Computed values

Boltzmann equation in r2SCAN run on Zn3BeTe4 (No. 215) finished: κL anisotropy (max/min) at room temperature from the r²SCAN phonon BTE = 1.00, r2SCAN BTE phonon thermal conductivity κph in the direction of poorest heat conduction at room temperature = 15.30 W m⁻¹ K⁻¹, average frequency-normalised phonon broadening at room temperature at the r2SCAN level = 0.7 %, directionally averaged lattice thermal conductivity κL at room temperature from the r2SCAN phonon BTE = 15.30 W m⁻¹ K⁻¹
Boltzmann equation in r2SCAN run on Y2CTe (No. 194) (remark: without scattering by electrons; metallic, and in good metals electrons carry most of the heat; the lattice part leaves out scattering by electrons, so may be too high) finished: κL anisotropy (max/min) at room temperature from the r²SCAN phonon BTE = 1.14, r2SCAN BTE phonon thermal conductivity κph in the direction of poorest heat conduction at room temperature = 5.31 W m⁻¹ K⁻¹, r2SCAN direction-averaged lattice thermal conductivity κL at room temperature = 5.56 W m⁻¹ K⁻¹
Boltzmann equation in r2SCAN+rVV10 run on AgHg2InTe4 (No. 121) (remark: without scattering by electrons) finished: κL anisotropy (max/min) at room temperature from the r²SCAN phonon BTE = 1.16, r2SCAN BTE phonon thermal conductivity κph in the direction of poorest heat conduction at room temperature = 0.60 W m⁻¹ K⁻¹, isotropically averaged lattice contribution to the thermal conductivity at room temperature (vdW-corrected r2SCAN) = 0.669 W m⁻¹ K⁻¹
Boltzmann equation in r2SCAN run on NaGdPd2F8 (I422) (remark: without scattering by spins) finished: κL anisotropy (max/min) at room temperature from the r²SCAN phonon BTE = 1.44, r2SCAN BTE phonon thermal conductivity κph in the direction of poorest heat conduction at room temperature = 2.84 W m⁻¹ K⁻¹, r2SCAN direction-averaged lattice thermal conductivity κL at room temperature = 3.3 W m⁻¹ K⁻¹
Boltzmann equation in r2SCAN run on CuHgInTe3 (No. 8) (remark: without scattering by electrons) finished: κL anisotropy (max/min) at room temperature from the r²SCAN phonon BTE = 1.37, r2SCAN BTE phonon thermal conductivity κph in the direction of poorest heat conduction at room temperature = 1.42 W m⁻¹ K⁻¹, r2SCAN direction-averaged lattice thermal conductivity κL at room temperature = 1.69 W m⁻¹ K⁻¹
Boltzmann equation in r2SCAN run on Cr4SiS8 (F-43m) (remark: without scattering by spins) finished: κL anisotropy (max/min) at room temperature from the r²SCAN phonon BTE = 1.00, r2SCAN BTE phonon thermal conductivity κph in the direction of poorest heat conduction at room temperature = 13.44 W m⁻¹ K⁻¹, r2SCAN direction-averaged lattice thermal conductivity κL at room temperature = 13.44 W m⁻¹ K⁻¹
Boltzmann equation in r2SCAN run on B3 BeTe finished: κL anisotropy (max/min) at room temperature from the r²SCAN phonon BTE = 1.00, r2SCAN BTE phonon thermal conductivity κph in the direction of poorest heat conduction at room temperature = 77.25 W m⁻¹ K⁻¹, average frequency-normalised phonon broadening at room temperature at the r2SCAN level = 0.2 %, directionally averaged lattice thermal conductivity κL at room temperature from the r2SCAN phonon BTE = 77.25 W m⁻¹ K⁻¹
Boltzmann equation in r2SCAN run on stannite Cu2HgGeTe4 (I-42m) (remark: without scattering by electrons) finished: κL anisotropy (max/min) at room temperature from the r²SCAN phonon BTE = 1.27, r2SCAN BTE phonon thermal conductivity κph in the direction of poorest heat conduction at room temperature = 2.22 W m⁻¹ K⁻¹, directionally averaged lattice thermal conductivity κL at room temperature from the r2SCAN phonon BTE = 2.62 W m⁻¹ K⁻¹, average lattice thermal conductivity at room temperature for a grain size of 20 nm (r2SCAN) = 0.877 W m⁻¹ K⁻¹
Boltzmann equation in r2SCAN+rVV10 run on ZrAsS (No. 71) (remark: without scattering by electrons; metallic, and in good metals electrons carry most of the heat; the lattice part leaves out scattering by electrons, so may be too high) finished: κL anisotropy (max/min) at room temperature from the r²SCAN phonon BTE = 1.79, r2SCAN BTE phonon thermal conductivity κph in the direction of poorest heat conduction at room temperature = 12.23 W m⁻¹ K⁻¹, isotropically averaged lattice contribution to the thermal conductivity at room temperature (vdW-corrected r2SCAN) = 17.3 W m⁻¹ K⁻¹
Boltzmann equation in r2SCAN run on Ti5Al2CN2 (R-3m) (remark: without scattering by electrons; metallic, and in good metals electrons carry most of the heat; the lattice part leaves out scattering by electrons, so may be too high) finished: κL anisotropy (max/min) at room temperature from the r²SCAN phonon BTE = 2.49, r2SCAN BTE phonon thermal conductivity κph in the direction of poorest heat conduction at room temperature = 13.46 W m⁻¹ K⁻¹, directionally averaged lattice thermal conductivity κL at room temperature from the r2SCAN phonon BTE = 26.83 W m⁻¹ K⁻¹, average lattice thermal conductivity at room temperature for a grain size of 20 nm (r2SCAN) = 8.94 W m⁻¹ K⁻¹
Boltzmann equation in r2SCAN run on NiVO4 (C2/m) (remark: without scattering by electrons or spins) finished: κL anisotropy (max/min) at room temperature from the r²SCAN phonon BTE = 1.85, r2SCAN BTE phonon thermal conductivity κph in the direction of poorest heat conduction at room temperature = 5.79 W m⁻¹ K⁻¹, directionally averaged lattice thermal conductivity κL at room temperature from the r2SCAN phonon BTE = 8.83 W m⁻¹ K⁻¹
Boltzmann equation in r2SCAN run on CrTaO4 (No. 109) (remark: without scattering by spins) finished: κL anisotropy (max/min) at room temperature from the r²SCAN phonon BTE = 1.09, r2SCAN BTE phonon thermal conductivity κph in the direction of poorest heat conduction at room temperature = 15.00 W m⁻¹ K⁻¹, r2SCAN direction-averaged lattice thermal conductivity κL at room temperature = 15.45 W m⁻¹ K⁻¹
Boltzmann equation in r2SCAN+rVV10 run on AgZnGaPo3 (No. 8) (remark: without scattering by electrons; metallic, and in good metals electrons carry most of the heat; the lattice part leaves out scattering by electrons, so may be too high) finished: κL anisotropy (max/min) at room temperature from the r²SCAN phonon BTE = 1.40, r2SCAN BTE phonon thermal conductivity κph in the direction of poorest heat conduction at room temperature = 0.81 W m⁻¹ K⁻¹, directionally averaged lattice thermal conductivity κL at room temperature from the r2SCAN phonon BTE = 0.94 W m⁻¹ K⁻¹
Boltzmann equation in r2SCAN run on Mg3IrO6 (No. 148) (remark: without scattering by spins) finished: κL anisotropy (max/min) at room temperature from the r²SCAN phonon BTE = 1.09, r2SCAN BTE phonon thermal conductivity κph in the direction of poorest heat conduction at room temperature = 5.12 W m⁻¹ K⁻¹, directionally averaged lattice thermal conductivity κL at room temperature from the r2SCAN phonon BTE = 5.43 W m⁻¹ K⁻¹
Boltzmann equation in r2SCAN run on Lu3Au3Sb4 (No. 220) finished: κL anisotropy (max/min) at room temperature from the r²SCAN phonon BTE = 1.00, r2SCAN BTE phonon thermal conductivity κph in the direction of poorest heat conduction at room temperature = 0.96 W m⁻¹ K⁻¹, average frequency-normalised phonon broadening at room temperature at the r2SCAN level = 1.9 %, directionally averaged lattice thermal conductivity κL at room temperature from the r2SCAN phonon BTE = 0.96 W m⁻¹ K⁻¹
Boltzmann equation in r2SCAN run on Sn5Se7 (No. 12) (remark: without scattering by electrons) finished: κL anisotropy (max/min) at room temperature from the r²SCAN phonon BTE = 4.79, r2SCAN BTE phonon thermal conductivity κph in the direction of poorest heat conduction at room temperature = 0.36 W m⁻¹ K⁻¹, r2SCAN direction-averaged lattice thermal conductivity κL at room temperature = 0.90 W m⁻¹ K⁻¹
Boltzmann equation in r2SCAN run on PbGe2O6 (No. 162) finished: κL anisotropy (max/min) at room temperature from the r²SCAN phonon BTE = 1.05, r2SCAN BTE phonon thermal conductivity κph in the direction of poorest heat conduction at room temperature = 18.54 W m⁻¹ K⁻¹, average frequency-normalised phonon broadening at room temperature at the r2SCAN level = 1.0 %, directionally averaged lattice thermal conductivity κL at room temperature from the r2SCAN phonon BTE = 19.12 W m⁻¹ K⁻¹
Boltzmann equation in r2SCAN run on Cd3ZnSe4 (No. 215) finished: κL anisotropy (max/min) at room temperature from the r²SCAN phonon BTE = 1.00, r2SCAN BTE phonon thermal conductivity κph in the direction of poorest heat conduction at room temperature = 5.73 W m⁻¹ K⁻¹, average frequency-normalised phonon broadening at room temperature at the r2SCAN level = 2.3 %, directionally averaged lattice thermal conductivity κL at room temperature from the r2SCAN phonon BTE = 5.73 W m⁻¹ K⁻¹
Boltzmann equation in r2SCAN+rVV10 run on In2SnSe (No. 122) (remark: without scattering by electrons) finished: κL anisotropy (max/min) at room temperature from the r²SCAN phonon BTE = 1.10, r2SCAN BTE phonon thermal conductivity κph in the direction of poorest heat conduction at room temperature = 3.71 W m⁻¹ K⁻¹, directionally averaged lattice thermal conductivity κL at room temperature from the r2SCAN phonon BTE = 3.95 W m⁻¹ K⁻¹
Boltzmann equation in r2SCAN run on Cu2GaS3 (No. 9) (remark: without scattering by electrons; metallic, and in good metals electrons carry most of the heat; the lattice part leaves out scattering by electrons, so may be too high) finished: κL anisotropy (max/min) at room temperature from the r²SCAN phonon BTE = 1.16, r2SCAN BTE phonon thermal conductivity κph in the direction of poorest heat conduction at room temperature = 15.89 W m⁻¹ K⁻¹, directionally averaged lattice thermal conductivity κL at room temperature from the r2SCAN phonon BTE = 16.88 W m⁻¹ K⁻¹
Boltzmann equation in r2SCAN+rVV10 run on Cu3SbTe4 (No. 121) (remark: without scattering by electrons; metallic, and in good metals electrons carry most of the heat; the lattice part leaves out scattering by electrons, so may be too high) finished: κL anisotropy (max/min) at room temperature from the r²SCAN phonon BTE = 1.26, r2SCAN BTE phonon thermal conductivity κph in the direction of poorest heat conduction at room temperature = 4.99 W m⁻¹ K⁻¹, isotropically averaged lattice contribution to the thermal conductivity at room temperature (vdW-corrected r2SCAN) = 5.87 W m⁻¹ K⁻¹ [experimental value: Cu3SbTe4 (phase not stated): thermal conductivity 5 W/(m K) (300 K)]
Boltzmann equation in r2SCAN run on Gd3GaO6 (No. 36) (remark: without scattering by spins) finished: κL anisotropy (max/min) at room temperature from the r²SCAN phonon BTE = 1.52, r2SCAN BTE phonon thermal conductivity κph in the direction of poorest heat conduction at room temperature = 4.05 W m⁻¹ K⁻¹, r2SCAN direction-averaged lattice thermal conductivity κL at room temperature = 5 W m⁻¹ K⁻¹ [experimental value: thermal conductivity 3.2 W/(m K) (polycrystal, 98% dense, 295 K, laser flash)]
Boltzmann equation in r2SCAN run on Gd6NiTe2 (No. 189) (remark: without scattering by electrons or spins; metallic, and in good metals electrons carry most of the heat; the lattice part leaves out scattering by electrons, so may be too high) finished: κL anisotropy (max/min) at room temperature from the r²SCAN phonon BTE = 1.42, r2SCAN BTE phonon thermal conductivity κph in the direction of poorest heat conduction at room temperature = 2.02 W m⁻¹ K⁻¹, r2SCAN direction-averaged lattice thermal conductivity κL at room temperature = 2.3 W m⁻¹ K⁻¹
Boltzmann equation in r2SCAN run on Cu2SiTe3 (Cc) finished: κL anisotropy (max/min) at room temperature from the r²SCAN phonon BTE = 1.06, r2SCAN BTE phonon thermal conductivity κph in the direction of poorest heat conduction at room temperature = 6.12 W m⁻¹ K⁻¹, average frequency-normalised phonon broadening at room temperature at the r2SCAN level = 1.3 %, directionally averaged lattice thermal conductivity κL at room temperature from the r2SCAN phonon BTE = 6.25 W m⁻¹ K⁻¹